DFT results

| compound | symmetry | experimental value | method | remark | result |
|---|---|---|---|---|---|
| Mn2Ir | Cmcm | - | r2SCAN | - | maximum local magnetic moment 3.68 Bohr magnetons; μ_0M_s 0.00 T; magnitude of the spin polarisation P at the Fermi energy 0.00 %; energetic preference for ferromagnetism over the lowest-lying alternative ordering -331 meV per magnetic atom |
| Fe6CoSi | R3m | - | r2SCAN | - | maximum local magnetic moment 2.83 Bohr magnetons; μ_0M_s 2.13 T; magnitude of the spin polarisation P at the Fermi energy 36 %; energetic preference for ferromagnetism over the lowest-lying alternative ordering 47 meV per magnetic atom |
| trirutile cobalt(II) tantalate | - | - | r2SCAN | - | maximum local magnetic moment 2.57 Bohr magnetons; μ_0M_s 0.00 T; energetic preference for ferromagnetism over the lowest-lying alternative ordering -4 meV per magnetic atom |
| Ca2V3O8 | C2/m | - | HSE06 | the magnetic order is undecided | maximum local magnetic moment 0.79 Bohr magnetons; μ_0M_s 0.22 T; energetic preference for ferromagnetism over the lowest-lying alternative ordering 0.0 meV per magnetic atom |
| Sr2CeTi2O7 | I4/mmm | - | r2SCAN+rVV10 | the magnetic order is undecided | maximum local magnetic moment 1.11 Bohr magnetons; μ_0M_s 0.03 T; magnitude of the spin polarisation P at the Fermi energy 15 %; energetic preference for ferromagnetism over the lowest-lying alternative ordering -11 meV per magnetic atom |
| Hg7Cd24PtTe32 | Cmm2 | - | r2SCAN+rVV10 | - | maximum local magnetic moment 0.65 Bohr magnetons; μ_0M_s 0.00 T; energetic preference for ferromagnetism over the lowest-lying alternative ordering -17 meV per magnetic atom |
| FeCo5Ga2 | I4/mmm | - | r2SCAN | - | maximum local magnetic moment 3.04 Bohr magnetons; μ_0M_s 1.37 T; magnitude of the spin polarisation P at the Fermi energy 17 %; energetic preference for ferromagnetism over the lowest-lying alternative ordering 22 meV per magnetic atom |
| Rb3CrNb4(PO4)8 | P1 | - | HSE06 | the magnetic order is undecided | maximum local magnetic moment 3.07 Bohr magnetons; μ_0M_s 0.08 T; energetic preference for ferromagnetism over the lowest-lying alternative ordering 1 meV per magnetic atom |
| MnGaGe | Immm | MnGaGe (Cu2Sb type, P4/nmm): ordered moment = 1.66 μB (for Mn, M(I) site); MnGaGe (P4/nmm): saturation magnetisation = 0.417 T (293 K) | r2SCAN | - | maximum local magnetic moment 3.30 Bohr magnetons; μ_0M_s 0.00 T; magnitude of the spin polarisation P at the Fermi energy 0.00 %; energetic preference for ferromagnetism over the lowest-lying alternative ordering -106 meV per magnetic atom |
| W7MoSi16O48 | C2 | - | r2SCAN+U | the magnetic order is undecided | maximum local magnetic moment 1.11 Bohr magnetons; μ_0M_s 0.21 T; energetic preference for ferromagnetism over the lowest-lying alternative ordering 0.0 meV per magnetic atom |
| MnZnAs | P2_1/m | - | r2SCAN | - | maximum local magnetic moment 3.51 Bohr magnetons; μ_0M_s 0.00 T; magnitude of the spin polarisation P at the Fermi energy 0.00 %; energetic preference for ferromagnetism over the lowest-lying alternative ordering -47 meV per magnetic atom |
| Zr2MnFe3 | R-3m | - | r2SCAN | - | maximum local magnetic moment 2.88 Bohr magnetons; μ_0M_s 0.91 T; magnitude of the spin polarisation P at the Fermi energy 14 %; energetic preference for ferromagnetism over the lowest-lying alternative ordering 88 meV per magnetic atom |
| Fe7Co2 | P-3m1 | - | r2SCAN+rVV10 | - | maximum local magnetic moment 2.87 Bohr magnetons; μ_0M_s 2.51 T; magnitude of the spin polarisation P at the Fermi energy 19 %; energetic preference for ferromagnetism over the lowest-lying alternative ordering 151 meV per magnetic atom |
| Fe5Al2Si | I4/mmm | - | r2SCAN | - | maximum local magnetic moment 2.71 Bohr magnetons; μ_0M_s 0.00 T; magnitude of the spin polarisation P at the Fermi energy 0.00 %; energetic preference for ferromagnetism over the lowest-lying alternative ordering -17 meV per magnetic atom |
| corkite (PbFe3(PO4)(SO4)(OH)6) | - | - | r2SCAN+U | - | maximum local magnetic moment 4.01 Bohr magnetons; μ_0M_s 0.00 T; energetic preference for ferromagnetism over the lowest-lying alternative ordering -67 meV per magnetic atom |
| DyMn6Sn6 | P6/mmm | ordered moment = 9.97 μB (for Dy, quoted experimental value), saturation moment per atom = 0.2385 μB (4.2 K, high-field free-powder magnetisation) | r2SCAN | 4f moments left out; the magnetic order is undecided | maximum local magnetic moment 3.65 Bohr magnetons; μ_0M_s 0.00 T; magnitude of the spin polarisation P at the Fermi energy 0.00 %; energetic preference for ferromagnetism over the lowest-lying alternative ordering -1 meV per magnetic atom |